Calculated properties

According to HSEsol, YInS₂ [R3̄m] has a net magnetization of 0.0 Bohr magnetons per atom.

According to r2SCAN, La(CN2)Cl [Pnma] has a crystal density of 4.43 g cm⁻³, an E_hull (compound itself excluded from the hull) of -47 meV/atom and an atomization energy per atom of 5.95 eV per atom.

At the r2SCAN level, Be₂PN₃ [Cmc2₁] shows a crystal density of 3.23 g cm⁻³, an E_hull (compound itself excluded from the hull) of -164 meV/atom and an atomization energy per atom of 5.39 eV per atom.

According to PBEsol, Eu3(PO4)2 [R-3m] has a Hubbard-I promotion energy of an f electron into empty conduction states of 2.9 eV.

At the PBE level, Cs3NiBr5 [I4/mcm] shows a site magnetic moment (max.) of 1.38 μB, a μ_0M_s of 0.06 T and an E(lowest non-FM order) − E(FM) of 0.0 meV per magnetic atom.

At the r2SCAN level, NaBa3Ru2O9 [P63/mmc] shows a volume per atom of 14 Å³/atom. Measurements on NaBa3Ru2O9 (P63/mmc) find a volume of 14.40 Å³/atom (293 K, diffraction).

According to r2SCAN, delafossite AgScO₂ has a crystal density of 5.57 g cm⁻³, an E_hull (compound itself excluded from the hull) of -31 meV/atom and an atomization energy per atom of 5.63 eV per atom.

According to r2SCAN, AuVO₄ [C2/c] has an enthalpy of formation of -1.5 eV per atom.